Computed values

PBE predicts that trigonal intermetallic Ca3LaSn2 (P-3m1, trigonal) has a density of states within about 0.4 eV of the Fermi level of 0.545 states/eV per atom. LDA gives orthorhombic copper germanium selenide(010) (Imm2, orthorhombic) (17.8-Å-thick slab) a theoretical band gap of 0.00 eV. In the lab, bulk Cu2GeSe3 (Imm2) shows a band gap of 0.78 eV. r2SCAN predicts that the neutral V_O defect (6-fold site) in orthorhombic barium lead zirconium oxide (BaPbZr2O6) (Pmm2, orthorhombic) (30-site supercell, all Δμ = 0 relative to the elemental phases) (remark: doubtful: it includes the strain energy of another functional's geometry) has a defect formation energy of 7.00 eV. optB86b-vdW predicts that the neutral V_Ge defect in rhombohedral germanium monosulfide (GeS) (R3m, rhombohedral) (supercell size: 32 atoms) has a theoretical gap between filled and empty levels of 0.000 eV. HSE06@PBE predicts that tetragonal zirconia (ZrO2) (P4_2/nmc, tetragonal) has a theoretical band gap of 6.07 eV. When it is measured, the band gap is 5.8 eV (tetragonal). PBE predicts that the neutral P_Al defect in wurtzite aluminum phosphide (P-rich limit, 36-atom supercell) (remark: doubtful: it includes the strain energy of another functional's geometry) has a defect formation energy of 1.61 eV. PBEsol gives the Ir_Pt defect in L12 Pt3Zn (1/24 substitution) a lattice constant a of 3.873 Å, a mean distance from the doped site to its 12 nearest neighbours of 2.726 Å and a change in volume per atom of -0.168 %. PBE+U predicts that a (001)-oriented surface of vanadium dioxide(R) (7.0-Å-thick slab) has a theoretical band gap of 0.59 eV. When bulk VO2 (monoclinic M1, P21/c) is measured, the band gap is 0.6 eV.